Zr2InC [R-3m]
functional: TM
volume per atom: 18.0 Å³/atom

MgSn₂S₂Se [Immm]
functional: mTASK
effective mass of electrons: 0.27 mₑ

LiAlI₄ [I4̄], (100) biaxial strain, ε = -1.5%
functional: r²SCAN
energy difference ΔE with respect to the unstrained lattice: 0.841 meV atom⁻¹
mean in-plane stress σ∥ (positive = tensile): -0.224 GPa

Sn3Ge3Si2 [Pmm2]
functional: GGA-PBEsol
lowest zone-center optical phonon frequency (negative if imaginary): 39.01 cm-1

FeB [P6̄m2]
functional: optB88-vdW
density of states N(E) averaged over approximately EF ± 0.2 eV: 0.464 states/eV per atom
Fermi-surface average of vF: 3.488 10⁵ m/s

In₂Al₃As₃P₂ [R3m], (0001) biaxial strain, ε = -0.5%
functional: GFN1-xTB (tight binding)
energy difference ΔE with respect to the unstrained lattice: 0.444 meV atom⁻¹
mean in-plane stress σ∥ (positive = tensile): -0.608 GPa

InGa₂AlAs₄ [Amm2], uniaxial [100] strain of -3%, laterally clamped
functional: r²SCAN
theoretical min. direct gap: 0.814 eV

Sc₂AlN₃ [Immm], pressure: 2 GPa
functional: SCAN0
theoretical E_gap: 2.53 eV

MgPdZn₂ [P4/mmm]
functional: vdW-DF-cx
remark: without LO-TO splitting
ω_max(Γ): 314 cm-1

Pb₂CdSnTe₄ [P4mm], (110) biaxial strain, ε = -1.6%
functional: optB88-vdW
theoretical E_gap: 0.00 eV

CdZn₂S₃ [Imm2]
functional: r²SCAN
theoretical min. direct gap: 2.139 eV

CsSrInBr₆ [P312]
functional: GGA-PBEsol
shear modulus (VRH average): 3.39 GPa
VRH Young's modulus: 9.20 GPa
elastic stiffness constant C11: 19.64 GPa
elastic stiffness constant C12: 12.90 GPa
elastic stiffness constant C13: 8.15 GPa

K₂CaTe₂ [Ibam]
functional: PBEsol+D3(BJ)
remark: doubtful: it includes the strain energy of another functional's geometry
formation energy per atom: -1.14 eV/atom

ScAu3Al2 [P4/mmm]
functional: OFR2
theoretical E_gap: 0.00 eV

Rb₂ZrCl₂I₄ [C2/m], (001) biaxial strain, ε = +0.5%
functional: DD-r2SCANH+SOC
theoretical E_gap: 4.03 eV

Ga₂AlInP₄ [Amm2]
functional: HSE06
volume per atom: 21.7 Å³/atom

Ag₂Al [C2/c]
functional: GGA-PBEsol
volume per atom: 16.1 Å³/atom

K₃TaS₄ [P4̄3m]
functional: GGA-PBEsol
formation energy per atom: -1.19 eV/atom

Ca₆S₅Te [C2/m]
functional: r2SCAN+rVV10
volume per atom: 24.3 Å³/atom

Ga₄Al₃As₃Sb₄ [R3m]
functional: HSEsol
remark: doubtful: the gap is so narrow that the bands may be inverted
hole effective mass mh* harmonically averaged over directions: 0.143 mₑ

In5As2PSO2 [Pmm2]
functional: GGA-PBEsol
remark: doubtful: the cell and its end members may not have kept one structure
formation energy referenced to the Pmm2 phases of In₅As₃SO₂ and In₅P₃SO₂: 2.012 meV atom⁻¹

B1 CaO, (111) biaxial strain, ε = +0.8%
functional: GGA-PBEsol
volume per atom: 13.7 Å³/atom
experiment: unstrained CaO (Fm-3m): volume = 13.92 Å³/atom (298 K, diffraction)

w-BN
functional: optPBE-vdW
volume per atom: 6.0 Å³/atom
experiment: BN (F-43m): volume = 5.91 Å³/atom (diffraction)

Ge₈SiC [Imm2], ε_biax = -3.6% in the (001) plane, all other strains zero
functional: GGA-PBEsol
lowest zone-center optical phonon frequency (negative if imaginary): 47.49 cm-1